First-principles data

ScCd$_{2}$ (space group I4$_{1}$/amd) was studied in GGA-PBE, where its density equals 6.769 g/cm³, its mean distance to the nearest neighbour equals 3.099 Å, its lattice constant a equals 4.484 Å, its lattice constant c equals 26.34 Å and its mean distance from the Cd site to its 12 nearest neighbours equals 3.143 Å.
Within MS2, body-centered cubic Sn (P = 0.5 GPa) is found to have a volume of 26 Å³ per atom. Experiment gives Sn (I41/amd) at ambient pressure a volume of 27.05 Å³/atom (diffraction).
FeCo$_{3}$ (space group Pmm2) (under biaxial strain of -0.5% in the (001) plane) was studied in rev-vdW-DF2, where its density of states within about 0.2 eV of the Fermi level equals 1.171 states/eV per atom, its mean Fermi velocity equals 2.184 10⁵ m/s, its spin polarisation near the Fermi level equals -43.86 %, its largest spin moment on one atom equals 2.333 μB, its energy relative to the unstrained cell equals 0.503 meV/atom and its mean in-plane stress, positive in tension equals -1.653 GPa.
Within GGA-PBE, FeHg$_{3}$Al$_{9}$Si$_{5}$ (space group P-62m) is found to have a formation energy of 0.1 eV per atom.
Within LAK, WCoSi4 (space group P4/mmm) is found to have a calculated band gap of 0.0 eV.
Within EAM (force field), B2 FeCo (space group Pm-3m) (remark: without LO-TO splitting) is found to have a highest zone-center phonon frequency of 289 cm⁻¹.
ordered Hf$_{0.5}$Ti$_{0.5}$O$_{2}$ (space group P2$_{1}$) (under biaxial strain of -2.25% in the (001) plane) was studied in GGA-PBEsol, where its longest distance from Hf to its first shell of neighbours equals 2.224 Å.
Sn$_{4}$Ge$_{3}$Si$_{5}$ (space group Cm) was studied in GGA-PBE (remark: doubtful: so small a gap may close between the k-points), where its calculated band gap equals 0.1 eV.